compound	space group	system	theory	computed band-gap energy [eV]	experimental value
Pb₂SnSe₃	P2₁/m	on the lattice of Pb2SnS3	PBEsol	0.00	Pb2SnSe3 (alloy, Fm-3m): band gap = 0.1 eV (film, doped, 2 K, infrared Landau-level magneto-spectroscopy)
Hf₂CuGa	Amm2	-	PBEsol	0.00	-
Mg2Cd2HgTe5	R3m	-2.4% biaxial strain in the (0001) plane	PBEsol	0.55	-
BeSe	P4/nmm	-1% uniaxial strain along [100]	HSE06+D3	3.54	unstrained BeSe (adamantine, F-43m): band gap = 4.3 eV (300 K)